Computed values

We ran r2SCAN on Ni₅PdPt (#44) and found that its magnetization M is 0.64 μB/atom.
When MnAs (#194) is calculated with PBEsol, the magnetization M is 1.22 μB/atom. Experimentally, MnAs (P63/mmc) has a saturation moment per atom of 1.7 μB (hexagonal NiAs-type, single crystal, 0 K, magnetization).